Simulation summary

formula & space group & case & functional & remark & result & experiment \\
\hline
trigonal TiZrNb$_2$N$_4$ & No. 156 & on the lattice of Hf2ZrTiN4 & vdW-DF3-opt2 & - & electronic density of states near the Fermi level (within about 0.2 eV) 0.350 states/eV per atom & - \\
osbornite (TiN) & - & +1% biaxial strain in the (001) plane & DFT (LDA) & - & ρ$_{0λ}$ within the basal plane 6.015 10⁻¹⁶ Ω m²; bulk resistivity × MFP, c direction 5.858 10⁻¹⁶ Ω m²; strain energy E$_s$ 4.115 meV per atom; average in-plane stress (tensile positive) 7.357 GPa & - \\
trigonal Ag$_2$PbS$_2$ & No. 164 & - & DFT-r2SCAN & without LO-TO splitting & top zone-centre optical mode 248 cm^-1 & - \\
hexagonal SnNi & No. 194 & on the lattice of IrSn & WC & doubtful & mean Fermi speed 5.422 10⁵ m/s & - \\
cubic RhMn$_3$ & No. 221 & - & DFT-PBEsol & doubtful: a missing or small moment may come from starting with too little spin, or none & ΔH$_f$ 0.00 eV atom⁻¹ & - \\
In4N3As & P3m1 & - & DFT-PBEsol & doubtful: the k-mesh, or the interpolation on it, may be too coarse; without LO-TO splitting & top zone-centre optical mode 530 cm^-1 & - \\
trigonal Zn$_5$MgTe$_6$ & No. 156 & - & r2SCAN+D3(BJ) & - & hole effective mass m$_h$* harmonically averaged over directions 0.308 m0 & - \\
cubic Cd$_3$BeSe$_4$ & No. 215 & - & PET-OMat-S+D3(BJ) (machine-learned potential) & - & volume per atom 25.1 Å³ per atom & - \\
trigonal IrAgRb$_2$Cl$_6$ & No. 164 & - & DFT-PBEsol & - & ΔH$_f$ -1.15 eV atom⁻¹ & - \\
RbIn2BiI6 & R3 & - & vdW-DF3-opt2 & - & calculated band gap 1.57 eV & - \\
PbGe13 & I-4m2 & - & DFT-PBEsol & - & incompressibility 61 GPa & - \\
orthorhombic TiNa$_2$K$_2$Te$_4$ & No. 21 & - & vdW-DF3-opt2 & - & calculated band gap 1.28 eV & - \\
trigonal Pd$_9$AlMn$_2$ & No. 164 & - & BEEF-vdW & - & electronic density of states near the Fermi level (within about 0.4 eV) 0.832 states/eV per atom; spin polarisation of the electronic states near the Fermi level -3.64 %; maximum site-projected spin moment 4.008 Bohr magnetons; formation energy referenced to the Pm-3m phases of MnPd$_3$ and AlPd$_3$ 0.123 meV per atom & - \\
hexagonal GaAgSc & No. 187 & +1.5% uniaxial strain along [1-100], other dimensions held & DFT (LDA) & without LO-TO splitting & top zone-centre optical mode 216 cm^-1 & - \\
Li2CdSiS2Te2 & Fmm2 & - & r2SCAN+D3(BJ) & - & hole effective mass m$_h$* harmonically averaged over directions 0.629 m0; highest Γ-point phonon frequency of the simulation cell 473.1 cm^-1 & - \\
Co2TaSi3 & P-4m2 & - & optB86b-vdW & without LO-TO splitting & top zone-centre optical mode 369 cm^-1 & - \\
tetragonal B$_4$AsBi$_3$ & No. 121 & - & DFT (LDA) & - & hole effective mass m$_h$* harmonically averaged over directions 0.154 m0 & - \\
triclinic CuC$_2$N$_2$S$_2$ & No. 2 & - & r2SCAN+D4 & not the ground state & maximum site-projected spin moment 0.536 Bohr magnetons & ordered moment = 0.3 μB (triclinic chain structure, for Cu, 1.4 K, powder neutron diffraction) \\
Fr2ZnF5 & P4/mmm & - & DFT-HSE06 & - & volume per atom 23.2 Å³ per atom & - \\
SrMgZnIn2 & I-4m2 & - & v2-sregTM & - & electronic density of states near the Fermi level (within about 0.2 eV) 0.448 states/eV per atom & - \\
orthorhombic CuGeO$_3$ & No. 51 & +0.5% biaxial strain in the (001) plane & r2SCAN+D3(BJ) & not the ground state; without LO-TO splitting & top zone-centre optical mode 867 cm^-1 & unstrained CuGeO3 (Pmma): highest zone-centre phonon = 879 cm⁻¹ (Raman scattering) \\
Ag5Zn & P-6m2 & - & DFT-PBEsol & - & ρ(300 K) 3.2 uOhm cm & - \\
tetragonal SrLiAs & No. 129 & on the lattice of LiSrP & HISS+SOC & - & lowest optical phonon frequency at Γ (imaginary shown as negative) 99.50 cm^-1 & - \\
cubic Cu$_3$AsS$_4$ & No. 215 & +1.6% biaxial strain in the (001) plane & PBEsol+D3 & - & volume per atom 17.7 Å³ per atom & unstrained Cu3AsS4 (Pmn21): volume = 18.27 Å³/atom (diffraction) \\